Computed values

formula & space group & case & measured & functional & remark & result \\
\hline
(110)-oriented ordered Ge0.75Sn0.25 surface & C2/m & film thickness: 8.0 Å, termination: H & - & r2SCAN & - & theoretical electronic band gap 1.4 eV \\
SnSi3 & P-4m2 & Al substituting for Sn, 1 in 8 & - & TPSS & doubtful: it includes the strain energy of another functional's geometry & substitution energy E_sub 0.1 eV \\
Sn2Sb2SeTe4 & Cm & - & - & PBEsol & - & formation energy -0.2 eV per atom \\
2H-molybdenum(IV) telluride & P63/mmc & - & band gap 0.83 eV (2H hexagonal) & r2SCAN0 & - & theoretical widest DOS gap near the Fermi level E_F 1.933 eV; theoretical highest occupied to lowest unoccupied eigenvalue gap 1.933 eV \\